First-principles data

GGA-PBEsol run on (10-10)-oriented ordered Hf0.5Ti0.5C surface (R-3m), thickness t = 4.6 Å finished: average DOS within approximately ±0.2 eV of the Fermi level = 0.742 states/eV per atom
SevenNet-l3i5 (machine-learned potential) run on Lu2O3 (P-3m1) finished: V/N = 13 Å³ per atom; vs experimental value: Lu2O3 (I213): volume = 14.02 Å³/atom (diffraction)
PET-OMat-S (machine-learned potential) run on K2MgMnF6 (C2/m), (110) surface, 12.4 Å film (remark: doubtful: the cells may differ in a second way, such as a distortion that only some of them made, so their differences needn't come from the stated change) finished: surface energy σ = 0.3 J m-2
GGA-PBEsol run on Fe2Si (I4/mmm), (001) surface, 13.2 Å film finished: surface energy σ = 3.2 J m-2
GGA-PBEsol run on chalcopyrite CdSiAs2 (I-42d) finished: computed Eg^dir = 0.323 eV; vs experimental value: band gap = 1.52 eV (chalcopyrite, 300 K, direct, undoped)
r2SCAN+rVV10 run on NiCuAg (Cmcm) (remark: doubtful: it includes the strain energy of another functional's geometry) finished: ΔEf = 0.2 eV/atom
LDA run on NiAs-type PtBi (P6_3/mmc) finished: computed E_gap = 0.0 eV; vs experimental value: band gap = 0 eV (B8_1, a metal, no gap)
r²SCAN run on (010)-oriented TiAl surface (C2/m), thickness t = 4.4 Å finished: computed E_gap = 0.0 eV; vs experimental value: bulk TiAl (phase not stated): band gap = 0 eV (metallic, no gap)
GFN1-xTB (tight binding) run on ordered In0.125Ga0.125Al0.75P0.75As0.25 (Cm) finished: bulk modulus B0 = 68 GPa
GGA-PBEsol run on InGa2Sb3 (P1), neutral vacancy on the antimony sublattice (site 3 of 6), 24-atom supercell, elemental reference states finished: formation enthalpy = 1.7 eV
PET-OMat-S (machine-learned potential) run on Zr3CN (R3c) finished: second-order elastic constant C44 = 94.92 GPa
LDA (VWN) run on face-centered cubic Au finished: average DOS within approximately ±0.4 eV of the Fermi level = 0.280 states/eV per atom
r2SCAN+rVV10 run on PrSbTe (P4/nmm) finished: net magnetization = 0.7 Bohr magnetons per atom
LDA run on In2GeSiO7 (Cm), neutral O vacancy (site 2 of 5), 33-atom cell finished: computed widest band gap in the vicinity of the Fermi level = 2.295 eV, computed highest occupied to lowest unoccupied eigenvalue gap = 2.295 eV
GGA-PBE run on CdHfO3 (Cm), neutral hydrogen interstitial defect, 30-atom supercell, elemental reference states finished: formation enthalpy = 1.3 eV
GGA-PBEsol run on C (Fd-3m) finished: computed E_gap = 4.0 eV; vs experimental value: band gap = 5.45 eV (diamond)
GGA-PBE run on (101)-oriented TaP4 surface (P4/mmm), thickness t = 5.4 Å finished: electron work function = 4.7 eV
r²SCAN run on simple cubic Ge (Pm-3m), neutral vacancy, 32-atom supercell, elemental reference states (remark: doubtful: it includes the strain energy of another functional's geometry) finished: formation enthalpy = 0.5 eV; vs experimental value: Ge (Fd-3m): vacancy formation energy = 192.9 kJ/mol
GGA-PBEsol run on Cu2CdSnO4 (C2/m), zinc dopant on a copper site, 25% Zn doping finished: length of lattice vector a = 11.89 Å, cell parameter along the b axis = 3.289 Å, c-axis length = 5.946 Å, mean distance between the dopant and its 2 nearest neighbours = 1.886 Å, relative change in volume per atom = 2.436 %
PBEsol+D3(BJ) run on Al3PAs2 (I-4m2), (100) surface, 10.0 Å film (remark: doubtful: it includes the strain energy of another functional's geometry) finished: surface energy σ = 1.2 J m-2
GGA-PBEsol run on TiSi, (100) surface slab, ≈11-Å-thick layer (remark: doubtful) finished: average DOS within approximately ±0.2 eV of the Fermi level = 0.642 states/eV per atom
GGA-PBE run on CsCl-type PdAl finished: length of lattice vector a = 3.076 Å; vs experimental value: a = 3.046 Å (CsCl type (B2), high-temperature form, X-ray diffraction)
GGA-PBEsol run on HfSiC2 (R3m) finished: length of lattice vector a = 3.287 Å, c-axis length = 16.72 Å
GGA-PBEsol run on wurtzite InN (P63mc), neutral N vacancy, 36-atom cell finished: computed widest band gap in the vicinity of the Fermi level = 0.822 eV, computed highest occupied to lowest unoccupied eigenvalue gap = 0.000 eV; vs experimental value: undoped InN (P63mc): band gap = 0.7 eV (approximate)
GGA-PBEsol run on SnHfSiO6 (P2) finished: ΔEf = -2.4 eV/atom
GGA-PBE run on TiWAl6 (C2/m) finished: average DOS within approximately ±0.2 eV of the Fermi level = 0.247 states/eV per atom
PBE+D2 run on CdP2SnS6 (R-3), 2D sheet, 2L finished: electron affinity = 4.0 eV
PET-OMat-S+D3(BJ) (machine-learned potential) run on NiClI (R3m) finished: bulk modulus B0 = 46 GPa
r²SCAN run on VF4, oxygen dopant on a fluorine site (1-fold site) in a sheet, 12.5% O doping finished: ionization potential = 8.3 eV
GGA-PBE run on HfVS4 (P2/m), 2D sheet, 1 layer thick (remark: doubtful: it includes the strain energy of another functional's geometry) finished: ΔEf = -1.2 eV/atom
GGA-PBEsol run on ordered In0.5Ga0.5Sb (P3m1) finished: bulk modulus B0 = 46 GPa
RPBE run on MgAu2TiGe2 (R3m) (remark: doubtful: it includes the strain energy of another functional's geometry) finished: ΔEf = -0.3 eV/atom